At the RPBE level, Al5GaAs3P3 (space group Pmm2, orthorhombic) shows a mean atomic volume of 22.8 A^3/atom. Experimentally, Sn4Au (Aea2) has a volume of 24.84 Å³/atom (diffraction). According to SevenNet-0 (machine-learned potential), eta-Sn4Au (space group Ccce, orthorhombic) has a mean atomic volume of 26.5 A^3/atom. According to PBE, Ga6P2NAs3 (space group P31m, trigonal) has a mean atomic volume of 20.4 A^3/atom. According to PBEsol, MoHfP2 (space group Imm2, orthorhombic) has a mean atomic volume of 15.7 A^3/atom. At the r²SCAN+rVV10 level, W2MoO9 (space group P-3m1) shows a mean atomic volume of 13.7 A^3/atom. At the PET-MAD-S 1.6 (machine-learned potential) level, TiGeSi (space group Fdd2, orthorhombic) shows a mean atomic volume of 14.8 A^3/atom. According to LDA, GaIn3Sb4 (space group P-43m, cubic) has a mean atomic volume of 32.2 A^3/atom. At the PBE level, PbCs2GeI6 (space group Pmc2_1, orthorhombic) shows a mean atomic volume of 46.8 A^3/atom. At the EAM (force field) level, AgW2 (space group Fmmm, orthorhombic) shows a mean atomic volume of 16.8 A^3/atom. According to PET-OMat-S (machine-learned potential), SnFeAs (space group Pmn2_1, orthorhombic) has a mean atomic volume of 18.4 A^3/atom. According to r2SCAN, ScInN2 (space group P4/mmm) has a mean atomic volume of 12.0 A^3/atom. According to r2SCAN, Cd4TeSe3 (space group P-43m, cubic) has a mean atomic volume of 30.4 A^3/atom. In the lab, MnNa2Cl4 (Pbam) shows a volume of 22.66 Å³/atom (diffraction). At the MACE-MPA-0 (machine-learned potential) level, MnNa2Cl4 (space group Pbam, orthorhombic) shows a mean atomic volume of 23.4 A^3/atom. At the PBEsol level, TlKCl2 (space group P-3m1, trigonal) shows a mean atomic volume of 30.9 A^3/atom. At the PBE+D3(BJ) level, BiSbSeTe2 (space group R3m, rhombohedral) shows a mean atomic volume of 30.7 A^3/atom. At the PBE level, BiAu2Ag3 (space group R32, rhombohedral) shows a mean atomic volume of 19.9 A^3/atom.